r²SCAN run on AgAlC6Cs2 [Amm2] finished: energy above competing phases = 362 meV/atom
HSE run on Cs2F6NaSb [P4/nmm] finished: calculated least direct gap = 6.16 eV
GGA-PBEsol run on CuPdScY [P4/nmm] finished: volume = 18.7 Å³ per atom
r2SCAN+rVV10 run on ClIPd [Pca21] finished: calculated band gap = 0.54 eV
r²SCAN run on AlPt2 [Pnma] finished: formation energy = -0.90 eV per atom [lab value: AlPt2 (Pmma): formation enthalpy = -264 kJ/mol (quoted from the de Boer 1988 and Pretorius 1991 compilations)]
r²SCAN run on half-Heusler lanthanum platinum bismuthide [F-43m] finished: energy given off on taking up N2 = 0.86 eV per molecule, mass that the first step takes up as N2 = 2.6 %
r²SCAN run on Na2FeO2(OH) [Cc] finished: volume = 12.4 Å³ per atom
r2SCAN+rVV10 run on LuO4Sb [C2/c] finished: volume = 11.8 Å³ per atom
r²SCAN run on RbZnSb2 [I4/mmm] finished: net magnetic moment = 0.00 μB per atom
r2SCAN+rVV10 run on La2Cd3Cl12 [P-3], no spin finished: volume = 24.1 Å³ per atom
rev-vdW-DF2 run on NaTi2Cl6 [P-31m] finished: density = 2.68 g/cm³, energy above competing phases = 25 meV/atom
HSE run on Lu4S9Tm2 [P1] (remark: 4f levels left out) finished: calculated least direct gap = 3.16 eV
GGA-PBE run on BaGe2Mg2Sr [Pmn21] finished: net magnetic moment = 0.00 μB per atom
r2SCAN+U run on NiMn3O8 [R-3m] finished: density = 4.54 g/cm³, energy above competing phases = 122 meV/atom
r2SCAN+D4 run on ZrTe5 [Cmcm] finished: density = 5.87 g/cm³, energy above competing phases = -25 meV/atom, states at Fermi level = 0.02 per eV per atom [lab value: density = 6.102 g/cm³ (X-ray lattice constants)]
r2SCAN+rVV10 run on indium monochloride [Fm-3m] finished: volume = 31.5 Å³ per atom [lab value: InCl (P213): volume = 29.56 Å³/atom (diffraction)]
r2SCAN0 run on phenakite (beryllium orthosilicate) finished: net magnetic moment = 0.00 μB per atom
r2SCAN+U run on AgNi2F6 [P21/c] finished: largest atomic moment = 1.72 μB, magnetisation = 0.00 T, lead of parallel spins over the best other order = -33 meV per magnetic atom
r²SCAN run on BCrNi [Cmcm], non-spin-polarized finished: density = 7.48 g/cm³, cohesive energy = 4.98 eV/atom, states at Fermi level = 0.766 per eV per atom
PBEsol+DMFT at 600 K, paramagnetic run on dipalladium trioxide [R-3c], double counting: following, kelvin: 600 finished: paramagnet's gap by DMFT = 0.0 eV, mass enhancement by DMFT = 1.6, electronic heat capacity coefficient γ by DMFT, per formula unit = 12.9 mJ/(mol K²), paramagnet's largest lasting local moment along one axis by DMFT = 0.3 μB, largest instantaneous local moment along one axis by DMFT = 1.24 μB
r²SCAN run on Eu2F2Te [I4/mmm] finished: largest atomic moment = 6.75 μB, magnetisation = 1.47 T, lead of parallel spins over the best other order = 0.0 meV per magnetic atom
r2SCAN+U run on dimolybdenum pentoxide [C2/c] finished: density = 5.58 g/cm³, states at Fermi level = 0.179 per eV per atom
r²SCAN run on KNaPt3Cu [R3m] finished: volume = 18.0 Å³ per atom
r2SCAN+U run on Fe2O3 [C2/c] finished: density = 4.85 g/cm³, energy above competing phases = 39 meV/atom [lab value: Fe2O3 (R-3c): density = 5.25 g/cm³ (288 to 293 K)]
HSE run on CsFeSe2 [I-4m2] finished: calculated least direct gap = 1.99 eV
r²SCAN run on BSZr2 [R-3m] finished: volume = 16.5 Å³ per atom
r²SCAN run on cubic double perovskite CrMoO6Sr2 finished: volume = 11.9 Å³ per atom
GGA-PBE run on A15 SnTa3 finished: net magnetic moment = 0.00 μB per atom
r2SCAN+rVV10 run on BiO2Tl [C2/c] finished: density = 9.05 g/cm³, energy above competing phases = 17 meV/atom, cohesive energy = 3.73 eV/atom
r²SCAN run on CsMn3O6 [Cm] finished: largest atomic moment = 3.17 μB, magnetisation = 0.00 T, lead of parallel spins over the best other order = -42 meV per magnetic atom
r2SCAN+U run on CaMnO5Sr3 [C2/m] (remark: the magnetic order is undecided) finished: largest atomic moment = 4.38 μB, magnetisation = 0.00 T, lead of parallel spins over the best other order = 0.0 meV per magnetic atom
HSE run on Ba2PbWO6 [C2/m] finished: formation energy = -2.33 eV per atom